DFT results

Sr4Zn (space group I4/mmm), under biaxial strain of +2.4% in the (100) plane, other dimensions fixed by PET-OMAD-S (machine-learned potential) -> strain energy Es 5.636 meV/atom, mean in-plane stress (negative in compression) 0.860 GPa
NiPtF6 (space group R-3) by PBEsol -> cell volume per atom 11.9 Å^3/atom; vs experimental value: volume = 12.00 Å³/atom (diffraction)
Cr4ZrSe8 (space group P-3m1), without spin polarization by r2SCAN (remark: doubtful: it includes the strain energy of another functional's geometry) -> energy relative to the FM-initialized state 1621 meV per Cr atom
Sb2InSn (space group P4/mmm), (001) biaxial strain, ε = -1% by PBEsol+D3(BJ)-ATM+SOC (remark: doubtful: the k-mesh, or the interpolation on it, may be too coarse) -> density of states within about 0.2 eV of the Fermi energy 0.477 states/eV per atom, ⟨vF⟩ 8.780 10⁵ m/s
La2Mo4O15 (space group P2_1/c), (001) biaxial strain, ε = -0.5% by PBEsol -> lowest zone-center optical phonon frequency (negative if imaginary) 40.92 1/cm
Tm2PdPtSb2 (space group P-4m2) by HSE06 (remark: doubtful) -> theoretical band-gap energy 0.35 eV
MgScAlTe4 (space group I-4), [110] axis strained uniaxially by +0.5% by r2SCAN -> CBM effective mass 0.58 m₀
Ni3GeSi2 (space group Pmm2) by r2SCAN -> formation energy from the elements -0.31 eV atom⁻¹
SnPb5S2Se4 (space group C2/m) by r2SCAN -> ρ_calc 7.544 g/cm3, average nearest-neighbor distance ⟨dNN⟩ 3.005 Å, length of lattice vector a 18.76 Å, unit-cell parameter b 4.300 Å, c 8.605 Å, lattice parameter β (conventional cell) 103.3 °
OsS2I12 (space group C2/m) by vdW-DF-C09 (remark: doubtful: it includes the strain energy of another functional's geometry) -> formation energy from the elements -0.61 eV atom⁻¹
BaZrO3 (space group I4/mcm), +4.5% [100]/[001] shear strain by evGW@r2SCAN -> theoretical lowest direct bandgap 5.362 eV, median optical transition energy E_med 10.63 eV; vs experimental value: unstrained BaZrO3 (cubic perovskite, Pm-3m): smallest direct gap = 4.86 eV (UV-visible transmittance)
Pb2HgZnSe4 (space group Pmmm) by vdW-DF2 -> theoretical band-gap energy 0.00 eV
Ag2Al2S3Te (space group C2), +0.8% uniaxial strain along [001] by LDA -> theoretical band-gap energy 1.38 eV
RbKTiCl6 (space group I-4) by r2SCAN -> incompressibility 16 GPa
CaMgP2Te3Se3 (space group P1) by rev-vdW-DF2 -> formation energy from the elements -0.57 eV atom⁻¹
TaTiIr10 (space group Pmmm), (001) biaxial strain, ε = +1% by PBEsol -> density of states within about 0.4 eV of the Fermi energy 0.757 states/eV per atom, strain energy Es 4.863 meV/atom, mean in-plane stress (negative in compression) 5.698 GPa
HfZrNi2Au (space group Cmmm), under biaxial strain of +2% in the (001) plane, other dimensions fixed by r2SCAN -> theoretical band-gap energy 0.00 eV
Ti2SiGe (space group Pmmm), +4.5% shear strain between [001] and [100] by LAK -> density of states within about 0.2 eV of the Fermi energy 0.529 states/eV per atom, ⟨vF⟩ 3.913 10⁵ m/s, strain energy Es 6.534 meV/atom, tangential stress 2.886 GPa
InGe2 (space group I4/mmm) by HSE06 (remark: doubtful: it relaxed to a cell whose proportions differ from the given one's by over 8%) -> formation energy from the elements 0.32 eV atom⁻¹
PdCu5 (space group P-62m) by BLYP -> density of states within about 0.2 eV of the Fermi energy 0.337 states/eV per atom
C20H17ClN2O4 (space group P1) by HSE06+D3(BJ) -> theoretical lowest direct bandgap 4.132 eV
Ti3Pt3Ge2Si (space group Imm2) by SevenNet-l3i5 (machine-learned potential) (remark: without LO-TO splitting) -> ω_max(Γ) 279 1/cm
CI3F (space group Pnma), under 4.5 GPa pressure by rVV10 -> directionally averaged hole effective mass (harmonic mean) 0.777 m₀
Ti3Mo4 (space group I4/mmm), under 5 GPa pressure by HSE06 -> theoretical band-gap energy 0.00 eV